Computed values

CdZnSi2P4 (space group No. 82), Mn_Si defect; r2SCAN, against HSE06's band edges; defect's donor level, below the conduction-band bottom: 1.64 eV; defect's acceptor level, above the valence-band top: 0.83 eV; defect's deepest level, from the nearer band edge: 0.83 eV
K6PdSi2 (space group No. 166); DFT-r2SCAN; volume: 35 Å³/atom
ZrNbB2 (space group No. 38); DFT-r2SCAN; bulk modulus: 219 GPa
Ca2Ti3O8 (space group No. 12), neutral V_O defect; DFT-r2SCAN; change of the net moment by a vacancy: 1.75 μB
Y2AsS (space group No. 166); r2SCAN+rVV10; density: 5.21 g/cm³; energy above competing phases: 2 meV/atom; cohesive energy: 5.81 eV/atom; states at Fermi level: 0.30 per eV per atom
Ag2BeSiTe4 (space group No. 82); derived from HSE06, and from the study of doping limits (r2SCAN, against HSE06's band edges); span between the two doping limits: 0.86 eV
CaMg28Cr2VO32 (space group Fmm2); DFT-HSE06; calculated band gap: 2.2 eV
HgCdO2 (space group No. 12); DD-r2SCANH with spin-orbit coupling; calculated band gap: 2.5 eV
LiSn3 (space group No. 221); r2SCAN+rVV10; bulk modulus: 49 GPa
Y2Ge2O7 (space group No. 14); DFT-r2SCAN; elongation of the equilibrium shape: 1.08; flatness of the equilibrium shape: 1.234; share of the equilibrium shape on its main form of face: 26 %; mean surface energy of the equilibrium shape: 1.11 J/m²; formation energy of a 5 nm particle: -2.666 eV per atom; sphericity of the equilibrium shape: 0.92
ScIn3S6 (space group R3); DFT-HSE06; magnetic moment: 0.0 μB/atom
pyrite-type PtSb2 (space group Pa-3); DFT-r2SCAN; calculated band gap: 0.0 eV [measured: band gap 0.11 eV (single crystal, thermal gap, from intrinsic region 120-300 K, resistivity vs temperature)]
SrCa(O2)2 (space group No. 12); a learned potential, on slabs that it relaxed and DFT didn't; mean surface energy of the equilibrium shape, from slabs that a learned potential relaxed and DFT didn't: 0.66 J/m²; share of the equilibrium shape on its main form of face, from slabs that a learned potential relaxed and DFT didn't: 34 %; flatness of the equilibrium shape, from slabs that a learned potential relaxed and DFT didn't: 1.11; elongation of the equilibrium shape, from slabs that a learned potential relaxed and DFT didn't: 1.27; sphericity of the equilibrium shape, from slabs that a learned potential relaxed and DFT didn't: 0.824
ErCu3Se3 (space group P-31m); DFT-r2SCAN; formation energy: -0.9 eV/atom
CaGeSe2 (space group No. 166); DFT-r2SCAN; electronic permittivity by r2SCAN: 9.53
CoRu2B2 (space group P4/mbm); DFT-r2SCAN; largest atomic moment: 1.19 μB; magnetisation: 0.00 T; size of the spin polarisation at Fermi level: 0.00 %; lead of parallel spins over the best other order: -34 meV per magnetic atom
MgIr6Ga5 (space group Cmmm); DFT-r2SCAN; formation energy: -0.5 eV/atom
Cd12Zn3SnSe16 (space group I-43m); r2SCAN+rVV10; magnetic moment: 0.0 μB/atom
Fe4CoGe2 (space group No. 166); DFT-r2SCAN; density: 8.37 g/cm³; energy above competing phases: 100 meV/atom; cohesive energy: 4.45 eV/atom; states at Fermi level: 0.53 per eV per atom
Mn31InN32 (space group No. 139); DFT-r2SCAN; magnetic moment: 0.1 μB/atom
SrCu(0001) (space group No. 194); DFT-r2SCAN (remark: on (0001), N next to Sr, H to Cu and Sr); barrier to splitting adsorbed NH3 in r2SCAN: 1.13 eV; barrier to splitting gaseous NH3 in r2SCAN: 0.53 eV; energy of NH3's fragments side by side in r2SCAN: -1.57 eV; transition-state energy for splitting NH3 in r2SCAN: 0.531 eV
monoclinic Cu2GeS3; DFT-HSE06; calculated band gap: 1.2 eV [measured: band gap 1.59 eV (exciton photoluminescence)]
CaCd15Zn8Se16S8 (space group No. 1); HSEsol; volume: 25 Å³/atom
Ca2GdO3 (space group No. 71); DFT-HSE06; calculated band gap: 0.0 eV